B2 TmZn
functional: r2SCANh
lattice constant a: 3.496 Å
lab value: a = 3.514 Å (diffraction)